Q: What does Boltzmann equation in r2SCAN+U give for SrW2O6 in C2/m, No. 12?
A: The κC/(κP + κC) at T = 300 K (r2SCAN+U phonon BTE) is 4.63 % and the r2SCAN+U average phonon linewidth-to-frequency ratio at 300 K is 2.1 %.

Task: estimate the r²SCAN result for beta1-NiZn.
Answer: average volume per atom 12 Å³/atom
Measurements on it find a volume of 12.19 Å³/atom (diffraction).

Task: estimate the r²SCAN result for TbCuS2 in P2_1/c, No. 14.
Answer: average volume per atom 19 Å³/atom
Experimentally, it has a volume of 18.56 Å³/atom (diffraction).

Task: estimate the r²SCAN result for Li13Ni6Ge5O21F3 in Cm, No. 8.
Answer: calculated lowest direct bandgap 2.67 eV

Task: estimate the Boltzmann equation in r2SCAN, with B's mass set to 27 result for AlBN2 in P-4m2 (temperature: 300, grain: 20, mass of: B, mass: 27.0).
Answer: relative coherence contribution to the lattice thermal conductivity at 300 K (BTE, r2SCAN, one element's mass changed) 0.28 %, four-phonon scattering fraction for heat-carrying modes at 300 K from the Boltzmann transport equation with r2SCAN and an altered atomic mass for one element 3.1 %, phonon mean free path at 50% cumulative lattice thermal conductivity at 300 K (BTE, r2SCAN, one element's mass changed) 62.1 nm, lattice thermal conductivity along the a axis at 300 K from the Boltzmann transport equation in r2SCAN with the atomic mass of one element changed 69.55 W m⁻¹ K⁻¹, r2SCAN lattice thermal conductivity κ_lat in the b direction at 300 K from the Boltzmann transport equation with one element's mass altered 69.55 W m⁻¹ K⁻¹ and κL along c at 300 K (r2SCAN BTE, mass of one atomic species changed) 47.73 W m⁻¹ K⁻¹

Q: What does HSE give for Al2SiS in I-42d, No. 122?
A: The calculated electronic band gap is 1.8 eV.

Task: estimate the GGA-PBEsol result for Re3Ni in Pm-3m, No. 221.
Answer: D_calc 18.99 g/cm^3, ΔE vs. competing phases 130 meV atom⁻¹ and total DOS at the Fermi energy 0.64 per eV per atom

Task: estimate the DD-r2SCANH with spin-orbit coupling result for Cs2In2O3 in R32, No. 155.
Answer: calculated electronic band gap 3.1 eV

Q: What does r²SCAN give for TlCu3Se2 in C2/m?
A: The r2SCAN electronic dielectric constant is 14.68.

Q: What does r2SCAN+D4 give for ordered W0.5Mo0.5S2 in Pmma, No. 51 (temperature: 300)?
A: The c-axis phonon thermal conductivity κph at T = 300 K (Boltzmann transport equation, r²SCAN meta-GGA) is 73.10 W m⁻¹ K⁻¹.

Task: estimate the r2SCANh result for NaGaSe2 in I-42d.
Answer: calculated lowest direct bandgap 2.97 eV, D_calc 3.95 g/cm^3 and ΔE vs. competing phases -12 meV atom⁻¹

Q: What does r2SCAN+U give for CuO in Pbam, No. 55?
A: The calculated lowest direct bandgap is 1.11 eV.